Formula & Symmetry & System & Theory & Remark & Result & measured \\
\hline
tetragonal KCo$_2$S$_2$ & I4/mmm & - & HSE06 & - & E$_{form}$ -0.9 eV atom⁻¹ & - \\
tetragonal Ba$_2$Mo$_2$CO$_5$ & P4/mmm & - & MACE-MPA-0 (machine-learned potential) & - & elastic tensor component C$_{44}$ 60.33 GPa; ν (Hill average) 0.304; polycrystalline longitudinal sound velocity 5.727 km/s; polycrystalline shear wave velocity 3.036 km/s; Θ$_D$ (elastic) 415.4 K & - \\
orthorhombic Pd$_2$GeSi & Pmma & - & r²SCAN & - & calculated bandgap energy 0.0 eV & - \\
trigonal Ni$_5$Cu$_4$Sn$_2$Sb & P3m1 & - & r²SCAN & - & unit cell dimension a 4.222 Å; unit cell dimension c 10.35 Å; ρ$_{calc}$ 9.427 g/cm³; mean nearest-neighbor separation 2.540 Å & - \\
hexagonal CdAg$_3$ & P6$_3$/mmc & +0.75% (0001) biaxial strain & r²SCAN & - & electronic density of states near the Fermi level (within about 0.2 eV) 0.249 states/eV per atom; strain energy per atom 0.514 meV atom⁻¹; avg. in-plane stress (+ = tension) 0.923 GPa & - \\
Ca2Ag & I4/mcm & - & HSE06 & - & calculated bandgap energy 0.0 eV & - \\
rhombohedral CoAl$_6$ & R$\bar{3}$m & ferromagnetic & PBEsol & - & E$_{form}$ -0.1 eV atom⁻¹ & - \\
monoclinic Li$_5$AgS$_4$ & C2/m & - & TM & doubtful: the gap is so narrow that the bands may be inverted & harmonic average of the effective mass of holes over crystal directions 1.515 m₀ & - \\
trigonal CoAg$_4$Cu$_5$ & P3m1 & - & PBEsol & - & E$_{form}$ 0.2 eV atom⁻¹ & - \\
C40 WSi$_2$ & - & under uniaxial strain of -1.6% in the [1$\bar{1}$00] direction & r²SCAN & - & V/N 13 Å³/atom & unstrained WSi2 (I4/mmm): volume 13.48 Å³/atom (diffraction) \\
monoclinic B$_5$N$_3$As$_2$ & Cm & - & MACE-MPA-0 (machine-learned potential) & doubtful: it relaxed to a cell whose proportions differ from the given one's by over 8% & E$_{form}$ -0.2 eV atom⁻¹ & - \\
tetragonal CrMoN$_2$ & P4/mmm & under 6 GPa & PBEsol & - & ΔV/V$_0$ -1.844 % & - \\
orthorhombic TlInCdGeTe$_4$ & I222 & - & r²SCAN & - & ρ$_{calc}$ 6.491 g/cm³; mean nearest-neighbor separation 2.881 Å; unit cell dimension a 7.129 Å; b lattice parameter 8.462 Å; unit cell dimension c 8.605 Å; mean bond length between the Te site and its 2 nearest neighbours 2.743 Å & - \\
orthorhombic SnPb$_3$ & Pmmn & - & OFR2 & doubtful: it includes the strain energy of another functional's geometry & E$_{form}$ 0.2 eV atom⁻¹ & - \\
orthorhombic WCo$_5$ & Cmmm & -1.2% (001) biaxial strain & MACE-MPA-0 (machine-learned potential) & - & V/N 11 Å³/atom & - \\
Ge3Si6C & R3m & -1% biaxial strain in the (0001) plane & r²SCAN & - & out-of-plane strain ε$_⊥$ for the (0001) orientation 0.385 % & - \\